[r2SCAN meta-GGA] Br1 Ca1 P1 Sr1 (110) surface (space group P4/mmm), d_slab = 6.1 Å: computed Eg = 1.30 eV
[DFT (PBEsol)] vanadium diantimonide (VSb₂) (space group I4/mcm): DOS within ~0.2 eV of EF = 0.837 states/eV per atom
[DFT (PBEsol)] rock-salt scandium mononitride (001) surface, d_slab = 6.7 Å: electron affinity χ = 3.47 eV
[DFT (PBE)] Cd2ZnS3 (space group C2), (100) surface, 18.0 Å film: ionisation energy = 6.02 eV
[DFT (PBE)] Co1 Ni1 Si4 (space group P4/mmm), substitutional manganese on the nickel site, substitution level 1/4: substitutional energy = 0.94 eV
[DFT (PBEsol)] Fe1 Sb1 Ta1 (space group I4̄m2), neutral tantalum vacancy, biaxially strained by -0.5% in the (001) plane (ordered-cell indices), supercell of 24 atoms: computed largest energy gap near the Fermi level = 0.427 eV, computed occupied-unoccupied gap = 0.000 eV; vs observed: undoped Fe1 Sb1 Ta1 (F-43m): band gap 0.53 eV (room-temperature FTIR reflectance)
[DFT (PBE)] Cd1 Hg1 Te2 (space group R3m), substitutional indium on the cadmium site, with 25% indium: computed occupied-unoccupied gap = 0.000 eV
[r2SCAN meta-GGA] tantalum(IV) sulfide (TaS₂), substitutional phosphorus on the sulfur site in a sheet, substitution level 1/24 (remark: doubtful): DOS within ~0.4 eV of EF = 0.580 states/eV per atom
[PBE+D3(BJ)] Zr2SnPtS8 (space group C2/m), sheet, 1 layer: ionisation energy = 6.32 eV
[DFT (PBE)] Al1 Si1 Y1 (space group Cmcm), neutral silicon vacancy, 36-atom supercell: mean outward displacement of first-shell atoms from the defect site = -0.015 Å, maximum host-atom displacement = 0.069 Å
[r2SCAN meta-GGA] Ge1 Sn1 (100) surface (space group Pmna), hydrogen-terminated film, 8.6 Å thick: electron affinity χ = 3.76 eV
[PBE+D3(BJ)] Cd1 O6 Sn5 (space group Pmm2) (remark: doubtful): DOS within ~0.4 eV of EF = 0.126 states/eV per atom
[SCAN] Ge1 Si2 (space group P3̄m1): computed minimum direct energy gap = 1.510 eV
[DFT (PBEsol)] monoclinic Nb₆C₅ (110) surface, d_slab = 4.5 Å: ⟨dNN⟩ = 2.063 Å, extent of the slab's atomic coordinates along the surface normal = 3.437 Å, minimum interatomic distance = 2.018 Å
[DFT (PBEsol)] magnesium metasilicate (MgSiO₃) (space group Imm2): computed largest energy gap near the Fermi level = 4.324 eV, computed occupied-unoccupied gap = 4.324 eV; vs observed: MgSiO3 (enstatite, Pbca): band gap 8.8 eV (300 K, normal-incidence specular reflectance)
[SevenNet-l3i5 (machine-learned potential)] Al1 Ga5 N6 (space group Cm): heat of formation = -0.66 eV atom⁻¹
[DFT (PBEsol)] Cd1 Mg1 O4 Zn2 (space group Pm): alloy formation enthalpy from the P3m1 parent compounds CdZnO₂ and MgZnO₂ = -1.944 meV atom⁻¹
[DFT (PBEsol)] Cu3 In1 O2 (0001) surface (space group R3̄m), d_slab = 6.5 Å: electron affinity χ = 3.90 eV
[DFT (PBEsol)] B4 magnesia, neutral magnesium vacancy, supercell of 48 atoms, under oxygen-rich conditions: E_f = 3.54 eV
[DFT (PBE)] lithium aluminum disulfide (LiAlS₂) (space group R3m), (112̄0) slab, d_slab = 3.8 Å: computed minimum direct energy gap = 3.605 eV
[DFT (PBEsol)] PbSnS2 (space group C2/m), (100) surface, 20.6 Å film: surface energy = 0.36 J m⁻²
[PET-MAD-S 1.6+D3(BJ) (machine-learned potential)] SnSi5C4Ge2 (space group R3), Sb substituting for Ge (next to 3 Si and 1 Sn), 1 in 4: substitutional energy = 1.61 eV
[DFT (PBE)] Au1 Mg3 (0001) surface (space group P6₃/mmc), d_slab = 4.3 Å: ⟨dNN⟩ = 2.768 Å, extent of the slab's atomic coordinates along the surface normal = 2.819 Å, minimum interatomic distance = 2.717 Å
[DFT (PBEsol)] CGeSi4 (space group Imm2): unit cell dimension a = 3.595 Å, b = 3.598 Å, cell parameter along the c axis = 15.54 Å, ρ = 3.256 g/cc, ⟨dNN⟩ = 2.172 Å, minimum interatomic distance = 2.042 Å
[HSE06 hybrid DFT] gallium(II) selenide (GaSe), neutral gallium vacancy in a sheet, 32-atom supercell (remark: doubtful): electron affinity χ = 5.72 eV
[DFT-LDA] Mg2 S1 Se1 (space group R3m): V/N = 23.6 Å^3/atom
[DFT (PBE)] Ag1 Co1 Sn2 (010) surface (space group Pmn2₁), d_slab = 6.9 Å: WF = 4.40 eV
[DFT (PBEsol)] Be1 Co1 Fe1 Si1 (space group F4̄3m): softest optical mode frequency at q = 0 (negative if unstable) = 287.7 1/cm
[DFT (PBE)] Cd2 Mg1 S3 (space group I4̄m2), substitutional arsenic on the sulfur site (next to 4 Cd), substitution level 1/15: computed largest energy gap near the Fermi level = 1.217 eV, computed occupied-unoccupied gap = 0.000 eV
[DFT (PBE)] Ge1 N4 Si1 Zn2 (space group Pc): electron effective mass m* = 0.25 m_0
[r2SCAN meta-GGA] Hg4 Pt1 (space group Im3̄m), substitutional palladium on the platinum site, substitution level 1/5 (remark: doubtful: it includes the strain energy of another functional's geometry): substitutional energy = 0.13 eV
[PET-MAD-S 1.6 (machine-learned potential)] silver(I) sulfide (Ag₂S) (space group Cmcm): V/N = 20.3 Å^3/atom; vs observed: Ag2S (P21/c): volume 18.93 Å³/atom (diffraction)